Calculated properties

CoPtNiAl₃ (space group No. 38) by DFT (LDA) => density of states within about 0.2 eV of the Fermi level 0.649 states/eV per atom, spin polarisation near the Fermi level -4.40 %, largest spin moment on one atom 0.113 μB
TaW4 (space group C2/m), +1.2% biaxial strain in the (001) plane by DFT-PBE => density of states within about 0.2 eV of the Fermi level 0.378 states/eV per atom, energy relative to the unstrained cell 6.677 meV/atom, mean in-plane stress, positive in tension 5.317 GPa
fcc Mg by AM05 => density of states within about 0.2 eV of the Fermi level 0.463 states/eV per atom, mean Fermi velocity 11.37 10⁵ m/s
MnSnN2 (space group P3m1), +1.5% biaxial strain in the (0001) plane by DFT (LDA) => density of states within about 0.2 eV of the Fermi level 0.491 states/eV per atom, spin polarisation near the Fermi level -16.70 %, largest spin moment on one atom 2.266 μB
TiMoN (space group No. 119), +2% strain along the [001] axis, no transverse cell relaxation by RPBE => density of states within about 0.2 eV of the Fermi level 0.625 states/eV per atom
CSi₃ (space group No. 115) by DFT-PBE => density of states within about 0.2 eV of the Fermi level 0.089 states/eV per atom
Cs₃Sb (space group No. 194) by r2SCAN+D4 (remark: doubtful) => density of states within about 0.2 eV of the Fermi level 0.141 states/eV per atom
TaMo7 (space group P2/m) by DFT-PBE => density of states within about 0.2 eV of the Fermi level 0.570 states/eV per atom
In₂B₂P₃As (space group No. 6) by r2SCAN+D3(BJ) => density of states within about 0.2 eV of the Fermi level 0.138 states/eV per atom
W₂CoNi (space group No. 225), at p = 6 GPa by SCAN (remark: doubtful) => density of states within about 0.2 eV of the Fermi level 1.456 states/eV per atom, mean Fermi velocity 2.948 10⁵ m/s
ReO2 (space group P42/mnm) by DFT-PBEsol => density of states within about 0.2 eV of the Fermi level 0.631 states/eV per atom
CuTlF4 (space group R-3m) by DFT-r2SCAN => density of states within about 0.2 eV of the Fermi level 0.566 states/eV per atom, spin polarisation near the Fermi level -77.36 %, largest spin moment on one atom 0.429 μB
Ag (space group Fm-3m) by DFT-PBE => density of states within about 0.2 eV of the Fermi level 0.274 states/eV per atom, mean Fermi velocity 13.95 10⁵ m/s, shear modulus (Hill average) 27.51 GPa, Young's modulus (Hill average) 74.96 GPa, elastic constant C11 110.5 GPa, elastic constant C12 80.88 GPa [observed: shear modulus = 30.3 GPa (293 K, isotropic aggregate), Young's modulus = 78 GPa (approximate), C11 = 124 GPa (single crystal, 300 K), C12 = 93 GPa (cubic, single crystal, 298 K, adiabatic)]
TaSnS₃Se (space group No. 156), using the VSnS₃Se cell parameters by PBE+D3(BJ) => density of states within about 0.2 eV of the Fermi level 0.344 states/eV per atom
fcc Co by DFT-PBEsol => density of states within about 0.2 eV of the Fermi level 1.140 states/eV per atom, mean Fermi velocity 3.760 10⁵ m/s, spin polarisation near the Fermi level -73.15 %, shear modulus (Hill average) 120.3 GPa, Young's modulus (Hill average) 310.5 GPa, elastic constant C11 343.9 GPa [observed: Young's modulus = 199.7 GPa (β (fcc), 298 K), C11 = 225 GPa (298 K); Co (P63/mmc): shear modulus = 75 GPa]
MoSiC₂ (space group No. 156), (0001) biaxial strain, ε_∥ = +1.5%, ε_⊥ = 0 by DFT-PBEsol => density of states within about 0.2 eV of the Fermi level 0.448 states/eV per atom
Ga₂NP (space group No. 160), using the Al₂NP cell parameters by DFT-PBEsol => density of states within about 0.2 eV of the Fermi level 0.083 states/eV per atom
FeCo₂Ni (space group No. 65) by DFT-r2SCAN => density of states within about 0.2 eV of the Fermi level 0.784 states/eV per atom, mean Fermi velocity 3.411 10⁵ m/s, spin polarisation near the Fermi level -68.37 %, largest spin moment on one atom 2.873 μB
L12 Au₃Ni (space group No. 221), at p = 8 GPa by DFT-r2SCAN (remark: doubtful) => density of states within about 0.2 eV of the Fermi level 0.532 states/eV per atom
TaNb (space group Cmmm), on the lattice of TaW by DFT (LDA) => density of states within about 0.2 eV of the Fermi level 1.262 states/eV per atom, mean Fermi velocity 5.892 10⁵ m/s
Pd (space group Fm-3m), at 5 GPa by WC => density of states within about 0.2 eV of the Fermi level 2.072 states/eV per atom, mean Fermi velocity 3.059 10⁵ m/s
Sr₂TiFeO₆ (space group No. 225), +3% uniaxial strain parallel to [110] by SCAN (remark: doubtful: the run may have ended in a false, metastable or unconverged electronic or spin state) => density of states within about 0.2 eV of the Fermi level 0.293 states/eV per atom, spin polarisation near the Fermi level -16.75 %, largest spin moment on one atom 2.376 μB
ZrW₂N₃ (space group No. 164) by DFT-PBEsol => density of states within about 0.2 eV of the Fermi level 0.430 states/eV per atom
Sr2SbNbO6 (space group P4/mmm) by DFT (LDA) (remark: doubtful) => density of states within about 0.2 eV of the Fermi level 0.215 states/eV per atom